Computed values

| Formula | Space group | System | Method | Remark | Result | experiment |
|---|---|---|---|---|---|---|
| Ni | - | - | RPBE | - | electronic density of states near the Fermi level (within about 0.2 eV) 1.535 states/eV per atom; mean Fermi velocity ⟨v_F⟩ 3.034 10⁵ m/s; electron spin polarization in an energy window around E_F -78.59 %; max. atomic spin moment m_s 0.673 μ_B | ordered moment = 0.62 μB (for Ni, neutron scattering) |
| In | Fm3̄m, cubic | - | WC | - | electronic density of states near the Fermi level (within about 0.2 eV) 0.483 states/eV per atom; mean Fermi velocity ⟨v_F⟩ 13.61 10⁵ m/s; C11 40.28 GPa; C12 43.42 GPa | - |
| NaMoSe₃ | Pm3̄m, cubic | - | PBEsol | - | electronic density of states near the Fermi level (within about 0.2 eV) 0.704 states/eV per atom | - |
| Pd₃Fe | Pm3̄m, cubic | using the Co₃Fe cell parameters | SCAN | - | electronic density of states near the Fermi level (within about 0.2 eV) 0.582 states/eV per atom; mean Fermi velocity ⟨v_F⟩ 4.518 10⁵ m/s; electron spin polarization in an energy window around E_F -49.23 %; max. atomic spin moment m_s 3.229 μ_B | unstrained Pd3Fe (Cu3Au type, Pm-3m): ordered moment = 3.1 μB (for Fe, atomically ordered, neutron diffraction) |
| MoCrSe6 | Fm-3m | on the lattice of MoCrS6 | PBE | - | electronic density of states near the Fermi level (within about 0.2 eV) 0.782 states/eV per atom; electron spin polarization in an energy window around E_F 13.18 %; max. atomic spin moment m_s 1.297 μ_B | - |
| L12 Pt₃Fe | - | - | MS2 | not the ground state | electronic density of states near the Fermi level (within about 0.2 eV) 0.907 states/eV per atom; mean Fermi velocity ⟨v_F⟩ 3.896 10⁵ m/s; electron spin polarization in an energy window around E_F -23.53 %; max. atomic spin moment m_s 3.421 μ_B | ordered moment = 3.3 μB (Cu3Au type, for Fe, 0 K, saturation moment) |
| rutile WO2 | P42/mnm | +1.6% biaxial strain in the (001) plane | WC | - | electronic density of states near the Fermi level (within about 0.2 eV) 0.275 states/eV per atom | - |
| PdAg₂Cu₃Sn₂ | Pm, monoclinic | +4.5% [010]/[001] shear strain | r2SCAN | - | electronic density of states near the Fermi level (within about 0.2 eV) 0.288 states/eV per atom; strain energy E_s 3.715 meV atom⁻¹; shearing stress 1.628 GPa | - |
| corundum V₂O₃ | - | using the Cr₂O₃ cell parameters | optB88-vdW | - | electronic density of states near the Fermi level (within about 0.2 eV) 0.854 states/eV per atom; max. atomic spin moment m_s 1.181 μ_B | unstrained V2O3 (R-3c): ordered moment = 1.2 μB (for V) |
| AlIn₃N₂As₂ | Pm, monoclinic | ε_[100] = -2.25%, uniaxial | PBE+D2 | - | electronic density of states near the Fermi level (within about 0.2 eV) 0.123 states/eV per atom | - |
| Fe2Co3Ni3 | P-4m2 | - | revPBE | - | electronic density of states near the Fermi level (within about 0.2 eV) 0.736 states/eV per atom; electron spin polarization in an energy window around E_F -51.45 %; max. atomic spin moment m_s 2.712 μ_B | - |
| Ag3AuCu2Sn2 | Amm2 | -2.25% biaxial strain in the (001) plane, other dimensions held | PBEsol | - | electronic density of states near the Fermi level (within about 0.2 eV) 0.255 states/eV per atom; mean biaxial stress (tension positive) -6.075 GPa | - |
| ReMoS2Te2 | P3m1 | - | PBE | - | electronic density of states near the Fermi level (within about 0.2 eV) 0.428 states/eV per atom | - |
| CoAu₂Ag | Pmm2, orthorhombic | biaxially strained by +0.5% in the (001) plane | PBE | - | electronic density of states near the Fermi level (within about 0.2 eV) 0.985 states/eV per atom; mean Fermi velocity ⟨v_F⟩ 2.906 10⁵ m/s; electron spin polarization in an energy window around E_F -67.70 %; max. atomic spin moment m_s 1.838 μ_B; strain energy E_s 0.461 meV atom⁻¹; mean biaxial stress (tension positive) 0.742 GPa | - |
| PdSi | P2₁3, cubic | - | MS2 | - | electronic density of states near the Fermi level (within about 0.2 eV) 0.312 states/eV per atom | - |
| PbHgTe₂ | R3̄m, rhombohedral | at 1 GPa | LAK | - | electronic density of states near the Fermi level (within about 0.2 eV) 0.322 states/eV per atom; mean Fermi velocity ⟨v_F⟩ 6.304 10⁵ m/s | - |
| rutile VO2 | P42/mnm | +1% uniaxial strain along [100] | PBE | - | electronic density of states near the Fermi level (within about 0.2 eV) 0.463 states/eV per atom; electron spin polarization in an energy window around E_F 97.21 %; max. atomic spin moment m_s 1.175 μ_B | - |
| TiS₂ | P3̄m1, trigonal | ε_[112̄0] = +0.75%, uniaxial | LDA | doubtful | electronic density of states near the Fermi level (within about 0.2 eV) 0.202 states/eV per atom | - |
| LaAg₂In | Fm3̄m, cubic | biaxially strained by +1.5% in the (110) plane | PBE | - | electronic density of states near the Fermi level (within about 0.2 eV) 0.419 states/eV per atom; mean Fermi velocity ⟨v_F⟩ 5.918 10⁵ m/s; strain energy E_s 2.724 meV atom⁻¹; mean biaxial stress (tension positive) 1.190 GPa | - |
| Cu2AuGa | Fm-3m | - | PBEsol | - | electronic density of states near the Fermi level (within about 0.2 eV) 0.272 states/eV per atom; mean Fermi velocity ⟨v_F⟩ 11.82 10⁵ m/s | - |
| ZrGa₃ | I4/mmm, tetragonal | - | r2SCAN | - | electronic density of states near the Fermi level (within about 0.2 eV) 0.253 states/eV per atom; mean Fermi velocity ⟨v_F⟩ 8.025 10⁵ m/s | - |
| PtCu₂Al₃ | P4/mmm, tetragonal | +2.25% [001]/[100] shear strain | r2SCAN | - | electronic density of states near the Fermi level (within about 0.2 eV) 0.249 states/eV per atom; strain energy E_s 2.157 meV atom⁻¹; shearing stress 2.284 GPa | - |
| Ti₃NbSi₄ | Pmmm, orthorhombic | - | LDA | - | electronic density of states near the Fermi level (within about 0.2 eV) 0.560 states/eV per atom | - |
| PtNiGe₂ | Pmn2₁, orthorhombic | biaxially strained by -1% in the (001) plane | r2SCAN+rVV10 | - | electronic density of states near the Fermi level (within about 0.2 eV) 0.340 states/eV per atom | - |